DFT results

Within vdW-DF, Al5Cu4Rh (110) (space group P4/m) (film 9.3 angstroms in thickness) is found to have a density of states within about 0.2 eV of the Fermi level of 0.321 states/eV per atom.
Within EAM (force field), Al12Co (001) (space group Im-3) (film 7.4 angstroms in thickness) is found to have a surface energy of 1.19 J/m2.
Fe4Ge (space group I4/m) was studied in HSE12s, where its density of states within about 0.2 eV of the Fermi level equals 0.309 states/eV per atom, its spin polarisation near the Fermi level equals -40.97 % and its largest spin moment on one atom equals 3.143 μB.
MgCa2PAs (100) (space group Cmc2_1) (film 8.4 angstroms in thickness) was studied in HISS, where its ionization energy equals 4.19 eV.
Gold at the zinc position (AuZn) in ZnCd3S3Te (space group P3m1) (1 out of 4) was studied in HSEsol, where its calculated gap between filled and empty levels equals 0.000 eV.
Within PBEsol, nickel at the iron position (NiFe) in FeRb3O3 (space group C2/m) (1 out of 4) is found to have a substitution energy of 1.87 eV.
Within SCAN+rVV10, eulytine (Bi4Si3O12) is found to have a calculated widest gap near the Fermi level of 4.372 eV and a calculated gap between filled and empty levels of 4.372 eV. In the lab, it shows an optical gap of 4.35 eV (single crystal, transmission cut-off wavelength).
A (101) film of Co2GdB2 (≈10 Å thick, Co → Ir substitution at the outermost Co sites) was studied in r2SCAN, where its work function equals 5.13 eV.
IrAsTe (space group Pca2_1) was studied in PBEsol, where its lowest optical phonon at the zone centre (negative if imaginary) equals 101.9 cm⁻¹.
Within r2SCAN, Bi substituting for Si in Mg2Si (space group Fm-3m) (1 in 16) is found to have a lattice constant a of 6.369 Å, a mean distance from the doped site to its 8 nearest neighbours of 2.940 Å and a change in volume per atom of 1.504 %.
Within PBEsol, PtRh3 (space group P4/mmm) is found to have an energy of formation of -0.01 eV/atom.
Bromine at the selenium position (BrSe) in chalcopyrite AlCuSe2 (space group I-42d) (1 out of 16) was studied in HSE06, where its calculated widest gap near the Fermi level equals 1.531 eV and its calculated gap between filled and empty levels equals 0.000 eV. As measured, undoped AlCuSe2 (I-42d) has a band gap of 2.67 eV (direct).
A neutral indium-on-rhodium antisite (InRh) in InRh2Mg (space group P4/mmm) (32 atoms/cell) was studied in r2SCAN+D3(BJ)-ATM, where its density of states within about 0.4 eV of the Fermi level equals 0.255 states/eV per atom.
NaBaSr3Ta3O12 (space group R-3m) was studied in MACE-MPA-0 (machine-learned potential), where its volume equals 14.1 Å³/atom.
Within PBEsol, aluminum at the iron position (AlFe) in Co4FeZr (space group F-43m) (1 out of 4) is found to have a substitution energy of -0.99 eV.
Zn2Mg2Se3Te (010) (space group Cm) (film 8.3 angstroms in thickness) was studied in HSE06, where its mean distance to the nearest neighbour equals 2.479 Å, its distance between the film's outermost nuclei equals 7.134 Å and its shortest distance between two atoms equals 2.392 Å.
A neutral Ca vacancy in SrCaCu2P2 (space group P-3m1) (24-atom cell) was studied in HSE06, where its density of states within about 0.4 eV of the Fermi level equals 0.172 states/eV per atom.
In5P2As3 (space group C2) was studied in r2SCAN, where its hole mass (harmonic mean over directions) equals 0.083 m_e.
Within PBEsol, zinc at the aluminum position (ZnAl) (site 3 of 3) in Al8RhY2 (space group P4/mmm) (dopant: Zn, 6.25%) is found to have a density of states within about 0.4 eV of the Fermi level of 0.301 states/eV per atom.
Within r2SCAN, the (001) surface of Na2Li2HfO4 (space group C2/m) (18.4 Å film) (remark: doubtful: two programs disagree under PBEsol) is found to have an electron affinity of 0.77 eV.
Within HSE12, Co3Si2Ge (space group P-3m1) is found to have a density of states within about 0.4 eV of the Fermi level of 0.129 states/eV per atom, a spin polarisation near the Fermi level of 28.76 % and a largest spin moment on one atom of 1.092 μB.
Within HSE06, germanium at the thallium position (GeTl) in TlPd2Se3 (space group P-3m1) (1 out of 6) is found to have a calculated gap between filled and empty levels of 0.000 eV.
Within PET-MAD-S 1.6 (machine-learned potential), sulfur at the carbon position (SC) (6-fold site) in rhombohedral Al4C3 (space group R-3m) (1 out of 21) is found to have a substitution energy of -0.28 eV.
HgCu2SiSeSTe2 (space group Cm) was studied in PET-MAD-S 1.6 (machine-learned potential), where its shear modulus (Hill average) equals 17.42 GPa, its Young's modulus (Hill average) equals 46.82 GPa, its highest zone-centre vibration of the computed cell equals 460.7 cm⁻¹, its energy of mixing from Cu2HgSiS2Te2 and Cu2HgSiSe2Te2 in the Fmm2 structure equals -0.755 meV/atom, its Poisson's ratio (Hill average) equals 0.344 and its longitudinal speed of sound in a polycrystal equals 3.459 km/s.
Within PBEsol, LaPdAuIn (space group R3m) is found to have a lowest optical phonon at the zone centre (negative if imaginary) of 50.31 cm⁻¹.
The (100) surface of Cs2Tl3Cl5 (space group C2/m) (13.3 Å film) was studied in PET-OMat-S (machine-learned potential), where its surface energy equals 0.18 J/m2.
A neutral Mo vacancy in Sc2MoO6 (space group P42/mnm) (36-atom cell) was studied in HSE06, where its calculated widest gap near the Fermi level equals 2.271 eV, its calculated gap between filled and empty levels equals 2.271 eV, its net spin moment of the cell equals 2 μB and its largest spin moment on one atom equals 0.827 μB.
Ge2Si2C (010) (space group Cm) (film 5.4 angstroms in thickness) was studied in r2SCAN+rVV10, where its work function equals 5.22 eV.
Within DD-PBE0, a neutral As-on-Na antisite in KNa2AsS4 (space group I-42m) (32-atom cell) (remark: doubtful) is found to have a calculated widest gap near the Fermi level of 2.387 eV.
Within vdW-DF-cx, antimony at the molybdenum position (SbMo) in MoLa2O5 (space group I4/m) (1 out of 4) is found to have a calculated widest gap near the Fermi level of 1.369 eV and a calculated gap between filled and empty levels of 0.000 eV.
A neutral Pd-on-Ti antisite (6-fold site) in Ti10PdSb5 (space group C2) (32-atom cell) was studied in r2SCAN+D3(BJ)-ATM, where its density of states within about 0.4 eV of the Fermi level equals 0.894 states/eV per atom.
CdNa2SiSe4 (100) (space group I-42m) (film 11.2 angstroms in thickness) was studied in PBEsol, where its surface energy equals 0.22 J/m2.